Computed values

## hexagonal ZnTe (space group P63mc)
MACE-MPA-0 (machine-learned potential) results
volume: 29.9 Å³/atom
lab value: volume = 27.59 Å³/atom (diffraction)

## ZnKAs (space group P63/mmc)
PBEsol results
volume: 25.8 Å³/atom
lab value: volume = 26.43 Å³/atom (diffraction)